## inverse Heusler Mn2CoGe [F-43m], +2.4% uniaxial strain along [110]
DFT-PBEsol results
remark: doubtful
calculated band gap: 0.0 eV

## rock-salt NbC [Fm-3m]
WC results
calculated band gap: 0.0 eV
observed: band gap = 0 eV (a metal, no gap)